First-principles data

[GGA-PBEsol] CaAu2Ag2 (space group I4/mmm, No. 139): calculated Eg = 0.00 eV
[HSE] BaMgAg2V2O8 (space group P-3, No. 147), +2.25% uniaxial strain along [1-100], other dimensions held: calculated Eg = 4.29 eV
[HSE] CrB-type YCo: calculated Eg = 0.00 eV
[GLLB-SC] CdZnSSe (space group R3m): calculated Eg = 2.19 eV [experimental value: Cd0.5Zn0.5S0.5Se0.5 (wurtzite, P63mc): band gap = 2.43 eV (film, 300 K, optical transmission)]
[r²SCAN] MgSc2Ag (space group Fm-3m, No. 225), on the lattice of MgY2Ag: calculated Eg = 0.00 eV
[HSE] Hf3ZrO8 (space group P-4m2, No. 115), -2.25% biaxial strain in the (100) plane: calculated Eg = 5.96 eV
[r²SCAN+SOC] Sc3Zn2In (space group P4/mmm, No. 123): calculated Eg = 0.00 eV
[AM05] Sn2GePb5 (space group Cmm2, No. 35), +3% biaxial strain in the (001) plane, other dimensions held: calculated Eg = 0.00 eV